DFT results

| Compound | Space group | System | Theory | Remark | Result | expt. |
|---|---|---|---|---|---|---|
| Sr2Au | Pnnm, No. 58 | - | MACE-MPA-0 (machine-learned potential) | - | lowest zone-center optical phonon frequency (negative if imaginary) 39.76 1/cm | - |
| Hg2SeTe | R3m, No. 160 | ε_biax = +4.5% in the (11-20) plane, all other strains zero | r2SCAN+D4+SOC | - | computed electronic band gap 0.00 eV | - |
| YAgO | P4/nmm, No. 129 | - | r²SCAN | - | D(E) averaged from about 0.2 eV below to about 0.2 eV above EF 0.120 states/eV per atom | - |
| LaRu2Sb2 | I4/mmm, No. 139 | - | r²SCAN | - | D(E) averaged from about 0.2 eV below to about 0.2 eV above EF 0.440 states/eV per atom; Drude plasma energy ħω_p averaged over directions 3.596 eV; intraband plasma frequency ωp (E ∥ ab) 2.744 eV; Drude ħω_p (c-axis component) 4.871 eV; product of resistivity and electron mean free path, averaged over directions 20.77 10⁻¹⁶ Ω m²; basal-plane ρλ 32.52 10⁻¹⁶ Ω m² | - |
| SiC | Imm2 | at 16 GPa | vdW-DF-cx | - | cell volume per atom 10.7 Å3/atom | SiC (R3m) at ambient pressure: volume = 10.33 Å³/atom (diffraction) |
| 4H-SnS2 | P63mc | - | DD-RSH-CAM | - | computed minimum direct band gap 2.674 eV | SnS2 (P-3m1): smallest direct gap = 2.88 eV (optical measurement) |
| In4GaPAs4 | Imm2, No. 44 | - | GGA-PBEsol | - | cell volume per atom 26.5 Å3/atom | - |
| Ag5Sn | R32, No. 155 | - | GGA-PBEsol | - | cell volume per atom 17.6 Å3/atom | - |
| CaZn3S2Se2 | Amm2 | - | LDA | - | reciprocal of the direction-averaged inverse hole effective mass 0.407 mₑ | - |
| W3MoS5Se3 | P3m1, No. 156 | uniaxial strain ε = +0.8% along [11-20] | r2SCAN+D3(BJ) | - | computed minimum direct band gap 1.212 eV | - |
| K4SnPbSe2Te2 | Pm, No. 6 | - | GGA-PBEsol | doubtful | total (electronic + ionic) dielectric constant 11.0 | - |
| vacancy-ordered double perovskite cesium zirconium bromide | - | - | GGA-PBEsol | - | GH 6.11 GPa; Hill-averaged Young's modulus 15.50 GPa; C11 17.11 GPa; C12 8.19 GPa; C44 7.54 GPa | - |
| WMoRu4Ag2 | Amm2, No. 38 | - | r²SCAN | - | intrinsic resistivity at 300 K 72.5 μΩ·cm | - |
| YTi2 | R-3m, No. 166 | - | GGA-PBEsol | - | cell volume per atom 20.7 Å3/atom | - |
| In3GaP4 | P3m1, No. 156 | - | GFN1-xTB (tight binding) | - | cell volume per atom 25.3 Å3/atom | - |
| MgGa2S4 | P-42m | - | PBEsol+D3 | - | cell volume per atom 21.2 Å3/atom | MgGa2S4 (C2/c): volume = 20.81 Å³/atom (diffraction) |
| MoW3O12 | Pm, No. 6 | - | GGA-PBEsol | doubtful: the cell and its end members may not have kept one structure | alloy formation enthalpy from the Pbcm parent compounds WO3 and MoO3 2.003 meV/atom | - |
| CsZnScF6 | P312 | - | r²SCAN | - | total (electronic + ionic) dielectric constant 5.8 | - |
| lanthanum fluoride selenide | Cmcm, No. 63 | - | GGA-PBEsol | - | maximum zone-centre vibrational frequency of the computational cell 381.4 1/cm | - |
| Ga2AlAsSe3 | Cm, No. 8 | - | GGA-PBEsol | - | formation energy per atom -0.55 eV per atom | - |
| CrTiSi3C5 | P3m1, No. 156 | ε_biax = +1% in the (0001) plane, all other strains zero | HSE | - | largest atomic spin magnetic moment 2.135 Bohr magnetons; total energy per atom referenced to zero strain 3.495 meV/atom; ⟨σ∥⟩ (tension positive) 4.978 GPa | - |
| zinc germanium phosphide | P-4m2, No. 115 | ε_biax = +3% in the (001) plane | LDA | - | computed electronic band gap 0.00 eV | unstrained ZnGeP2 (chalcopyrite, I-42d): band gap = 2.2 eV (0 K, direct) |
| gamma-iron disilicide | - | ε_biax = +1.2% in the (001) plane | WC | without LO-TO splitting | highest optical phonon frequency at Γ 321 1/cm | - |
| L12 NbIr3 | - | - | WC | - | cell volume per atom 14.7 Å3/atom | volume = 14.72 Å³/atom (diffraction) |